Calculated properties

the MgCd3HgTe5 (010) surface [Cm] (4.6 Å slab) was studied in DFT-r2SCAN, where its calculated band-gap energy equals 2.3 eV.
Y4Ni2Si3Ge [Cm] was studied in rVV10, where its net magnetization equals 0.1 μB/atom.
SnGe6Si [R3m] was studied in DFT-PBEsol, where its density of states within about 0.4 eV of the Fermi energy equals 0.059 states/eV per atom.
Within DFT-HSE06, HfZrCoNi [Amm2] is found to have a calculated band-gap energy of 0.0 eV.
Within DFT-PBEsol, the CdO (11-20) surface [P63/mmc] (9.6 Å slab) is found to have an E_surf of 0.9 J m-2. In experiments on CdO (Fm-3m), the mean surface energy is 0.5 J/m² (rough surface enthalpy from heat of dissolution of powder, heat of solution calorimetry).
Within DFT-HSE06, the In3GaAs4 (11-20) surface [P3m1] (10.5 Å slab) is found to have a calculated minimum direct energy gap of 1.494 eV. In experiments on bulk In3GaAs4 (alloy, F-43m), the band gap is 0.57 eV (13 K, photoluminescence).
Within TPSS, Rb2NbCl4Br2 [I4/mmm] (remark: doubtful: it includes the strain energy of another functional's geometry) is found to have a formation energy of -1.5 eV per atom.
Within DFT-HSE06, CeTeCl [P4/nmm] (remark: doubtful) is found to have a calculated band-gap energy of 0.9 eV.